[DFT-HSE06] EuPt2 (space group Fd-3m, No. 227), Co_Pt defect, 1 in 16 (remark: doubtful): substitutional energy = 0.96 eV
[DFT-r2SCAN] Sr2AgB2S6 (space group C2/m, No. 12): calculated E_gap = 0.00 eV
[DFT-PBEsol] SrIr4Ga2Ge4, (001)-cut slab, about 9 Å thick (on the ordered crystal's own axes), with Si for the outermost Ge: electron work function = 4.65 eV
[rev-vdW-DF2] Li2H6SO3 (space group Amm2, No. 38) (remark: doubtful: the cell and its end members may not have kept one structure): energy relative to the composition-weighted average of LiH3O2 and LiH3S2 in their C2/m forms = 20.52 meV per atom
[DFT-PBEsol] Sr3MgO (space group Pm-3m), neutral Sr vacancy, 40-atom cell: density of states N(E) averaged over approximately EF ± 0.4 eV = 0.714 states/eV per atom
[BEEF-vdW] BaSrMg12Zn8 (space group P-6m2, No. 187): enthalpy of formation = -0.14 eV per atom
[SevenNet-0+D3(BJ) (machine-learned potential)] BeZnI4 (space group C2, No. 5), S_I defect, 1 in 24 (remark: doubtful: it relaxed to a cell whose proportions differ from the given one's by over 8%): substitutional energy = 1.16 eV
[DFT-r2SCAN] Mg2NbIr (space group F-43m, No. 216), (110) surface plane, 4.5 Å film: E_surf = 1.48 J m-2
[DFT-r2SCAN] TaO (space group Pm-3m, No. 221), Mo_Ta defect, 1 in 12: density of states N(E) averaged over approximately EF ± 0.4 eV = 0.255 states/eV per atom, spin polarisation near the Fermi level = -5.05 %, total spin magnetic moment of the cell = 1.008 μ_B, maximum site-projected spin moment = 0.735 μ_B
[DFT-r2SCAN] Ti2Ni3Si4 (space group P-3m1, No. 164), (11-20) surface plane, 7.6 Å film: density of states N(E) averaged over approximately EF ± 0.2 eV = 0.524 states/eV per atom
[PBEsol+DMFT] ilmenite CdTiO3: calculated E_gap = 4.34 eV [experiment: CdTiO3 (R-3): band gap = 4.03 eV (film, 174.85 nm, UV-Vis transmission)]
[DFT-r2SCAN] Ru3CoAl4 (space group P4/mmm, No. 123): density of states N(E) averaged over approximately EF ± 0.4 eV = 0.647 states/eV per atom
[HISS] EuCuGa3 (space group I4mm, No. 107), (100) surface plane, 6.3 Å film (remark: not the ground state; doubtful: it includes the strain energy of another functional's geometry): E_surf = 1.01 J m-2
[DFT-r2SCAN] Sr2Au4Ge3As (space group P-4m2, No. 115), neutral V_Au defect (site 1 of 3), 30-atom cell: average outward breathing displacement of the defect's nearest neighbours = 0.043 Å, largest host-atom relaxation distance = 0.214 Å
[DFT-PBEsol] GdS2 (space group P21/c), (001) surface, 7.8 Å film: total magnetic moment per atom = 2.33 μB per atom
[DFT-r2SCAN] Ir5AuZn6 (space group Immm, No. 71), neutral Au_Ir defect (site 1 of 3), 24-atom cell: average outward breathing displacement of the defect's nearest neighbours = 0.060 Å, largest host-atom relaxation distance = 0.064 Å
[r2SCAN+D3(BJ)-ATM] In2PAs (space group Cm), (010) surface, 10.6 Å film: valence band maximum below the vacuum level = 5.24 eV
[DFT-r2SCAN] Y4Au5In (space group P4/mmm, No. 123), (110) surface plane, 10.0 Å film: avg. NN distance rNN = 2.955 Å, slab thickness d between the centres of the outermost atoms = 7.734 Å, shortest nearest-neighbor distance = 2.926 Å
[DFT-HSE06] W2Re2SSe7 (space group P1, No. 1), neutral F_i defect, 24-atom cell, from the pure elements (remark: doubtful: it includes the strain energy of another functional's geometry): E_f = -1.75 eV
[DFT-PBEsol] AgBGeO4 (space group I-4): calculated smallest valence-to-conduction band gap at the same k-point = 2.084 eV
[r2SCAN+D3(BJ)] Ra2TlTaO6 (space group Fm-3m), (110) surface, 12.0 Å film (remark: doubtful: it includes the strain energy of another functional's geometry): E_surf = 1.34 J m-2
[DFT-HSE06] MnAu5Cu6 (space group Immm), (001) surface, 17.8 Å film: density of states N(E) averaged over approximately EF ± 0.2 eV = 0.264 states/eV per atom, spin polarisation near the Fermi level = -8.01 %, maximum site-projected spin moment = 4.428 μ_B
[DFT-r2SCAN] MgLaNi2As2 (space group P-3m1), (11-20) surface, 8.2 Å film: density of states N(E) averaged over approximately EF ± 0.2 eV = 0.619 states/eV per atom
[r2SCAN+rVV10] V3N2 (space group R-3c, No. 167), neutral N_i defect, 40-atom cell, V-rich: E_f = 2.22 eV